Calculated properties

According to BEEF-vdW, ordered Ta₀.₅Nb₀.₅Ru₃ (P4/mmm) has a density of states N(E) averaged over approximately EF ± 0.2 eV of 1.209 states/eV per atom.
According to GGA-PBEsol, β-SrCN₂ (R3̄m) has a C33 of 147.7 GPa, a C44 of 5.76 GPa and an isotropic Poisson ratio (VRH) of 0.389.
According to PBEsol+SOC, Sc4IrPd3 (P4/mmm) (remark: doubtful: it includes the strain energy of another functional's geometry) has a ΔEf of -0.9 eV atom⁻¹.
In the lab, Ti (P63/mmc) shows a volume of 17.66 Å³/atom (diffraction). According to TM, Ti (Fddd) has a V/N of 17 Å3/atom.